Computed values

Task: estimate the HSEsol result for Cr2GaN (R3m) (remark: doubtful: differences from other cells or methods may come from unequal k-meshes, smearings or other settings).
Answer: largest on-site spin moment 2.285 Bohr magnetons
Experiment gives Cr2GaN (P63/mmc) an ordered moment of 1.56 μB (for Cr, 6 K, neutron powder diffraction).

Q: What does r2SCAN meta-GGA give for the neutral Np vacancy in Al3Np (Pm-3m) (32-atom host supercell) (remark: doubtful: the moment doesn't fit the electron count, so bands are partly filled on this k-mesh)?
A: The M_tot per cell is 2.558 Bohr magnetons and the largest on-site spin moment is 3.826 Bohr magnetons.

Q: What does DFT (PBEsol) give for Co3GeHf2 (P63/mmc) (remark: without LO-TO splitting)?
A: The maximum zone-center phonon frequency (no LO-TO splitting) is 333 cm-1.

Task: estimate the DFT (PBEsol) result for the (110) surface of Au5AgZn4 (P4/mmm) (4.3 Å film).
Answer: density of states within about 0.2 eV of the Fermi energy 0.341 states/eV per atom

Q: What does DFT (PBEsol) give for Ag8Al (I4/mmm) (remark: without LO-TO splitting)?
A: The maximum zone-center phonon frequency (no LO-TO splitting) is 202 cm-1.

Q: What does M05-2X give for O-site S (site 1 of 3) in strontium orthogermanate (Sr2GeO4) (Ama2) (1/24 substitution) (remark: doubtful: the cells may differ in a second way, such as a distortion that only some of them made, so their differences needn't come from the stated change)?
A: The calculated largest spacing between adjacent energy levels near the Fermi level is 7.340 eV and the calculated gap between the highest occupied and lowest unoccupied levels is 7.340 eV.

Q: What does r2SCAN meta-GGA give for a (101)-oriented GePd2 surface (I4/mmm) (t_film = 13.3 Å)?
A: The mean distance to the closest neighbouring atom is 2.480 Å, the film thickness (nucleus to nucleus) is 11.25 Å and the separation of the closest pair of atoms is 2.422 Å.

Task: estimate the r2SCAN meta-GGA result for the neutral Ti vacancy in Rh2Ti2Y (I4/mmm) (25-atom cell, chemical potentials of the pure elements).
Answer: ΔEf 2.57 eV